We ran HSE06 on Mg2SiSe4 (I-42m, no. 121) and found that its calculated electronic band gap is 3.7 eV.
We ran HSE06 on LiNbO3-type ZnPbO3 and found that its calculated electronic band gap is 1.3 eV.
When CsBr3 (R-3m) is calculated with HISS, the calculated electronic band gap is 3.9 eV.
When W3TaSi8 (P4/mmm, no. 123) is calculated with PBEsol, the calculated electronic band gap is 0.0 eV.
We ran WC on L12 PtNi3 (Pm-3m) (+2% biaxial strain in the (110) plane) and found that its calculated electronic band gap is 0.0 eV.
We ran LC-ωPBE on MgAs2O4 (C2/m, no. 12) and found that its calculated electronic band gap is 9.5 eV.
We ran WC on Pb3CdSTe3 (R3m, no. 160) and found that its calculated electronic band gap is 0.5 eV.
Experimentally, unstrained PtGe2 (Pnnm) has a band gap of 0 eV (metallic, no gap). When PtGe2 (Pnnm) (+3.6% uniaxial strain along [001]) is calculated with LDA, the calculated electronic band gap is 0.0 eV.
When Zr2ZnN (R-3m, no. 166) is calculated with HSE12s, the calculated electronic band gap is 0.0 eV.
We ran r2SCAN on In4GaP4Sb (Imm2) (at 1.5 GPa) and found that its calculated electronic band gap is 0.6 eV.
When TaTiWMo (P4mm, no. 99) is calculated with HSE06, the calculated electronic band gap is 0.0 eV.
When unstrained Sr3V2O8 (R-3m) is measured, the band gap is 3.75 eV (powder, UV-vis diffuse reflectance). We ran r2SCAN on Sr3V2O8 (R-3m) (-3.6% biaxial strain in the (0001) plane, other dimensions held) and found that its calculated electronic band gap is 4.2 eV.
When MnCo3Ga2 (P2/m, no. 10) is calculated with LDA, the calculated electronic band gap is 0.0 eV.
We ran DSH on Al2PBi (I-42d) (-3% uniaxial strain along [001]) and found that its calculated electronic band gap is 1.2 eV.
In experiments on unstrained AuSn (B8_1, P63/mmc), the band gap is 0 eV (a metal, no gap). When AuSn (P-6m2) (on the lattice of AuAl) is calculated with HSE12s, the calculated electronic band gap is 0.0 eV.
When Ti3WAl4 (C2/m, no. 12) is calculated with HSE06, the calculated electronic band gap is 0.0 eV.
We ran PBEsol+DMFT on CoNiB2 (Pmn21, no. 31) and found that its calculated electronic band gap is 0.0 eV.
We ran HISS on Ti3WAu2 (P4/mmm, no. 123) and found that its calculated electronic band gap is 0.0 eV.
When Al2CO (I-42d) is calculated with SCAN+rVV10, the calculated electronic band gap is 2.3 eV.
When SnSi2Ge3 (Cm) (-2% biaxial strain in the (001) plane) is calculated with LC-ωPBE, the calculated electronic band gap is 4.8 eV.
When BaHfSiO5 (C2/c) is calculated with N12-SX, the calculated electronic band gap is 6.3 eV.
When Ta3Tl (P4/mmm, no. 123) (external pressure of 4.5 GPa) is calculated with HSE06, the calculated electronic band gap is 0.0 eV.
When BeHg3Te4 (P3m1, no. 156) is calculated with SCAN0, the calculated electronic band gap is 0.9 eV.
When Sc3N2 (P-3m1, no. 164) ((0001) in-plane biaxial strain of +0.5%) is calculated with WC, the calculated electronic band gap is 0.0 eV.
We ran revTPSS on MoNi (Pmma) (+4.5% shear strain between [001] and [100]) and found that its calculated electronic band gap is 0.0 eV.
We ran HSE06 on TaW3 (Immm, no. 71) and found that its calculated electronic band gap is 0.0 eV.
When Ta2VN3 (Ima2) is calculated with HSE12s, the calculated electronic band gap is 0.0 eV.
When CsKSn2O3 (C2, no. 5) is calculated with HSE06, the calculated electronic band gap is 2.1 eV.
When unstrained CdAs2 (I4122) is measured, the band gap is 1.0 eV (approximate value, crystalline). We ran rSCAN on cadmium diarsenide (I4122, no. 98) ((110) in-plane biaxial strain of -4.5%) and found that its calculated electronic band gap is 0.7 eV.
We ran r2SCAN on LiLuTe2 (P-3m1) and found that its calculated electronic band gap is 1.4 eV.
We ran HISS on In3GaAsPSb2 (Cm) (-1.5% biaxial strain in the (001) plane, other dimensions held) and found that its calculated electronic band gap is 0.6 eV.
We ran TPSS on AlB3As4 (R3m) (at 16 GPa) and found that its calculated electronic band gap is 0.0 eV.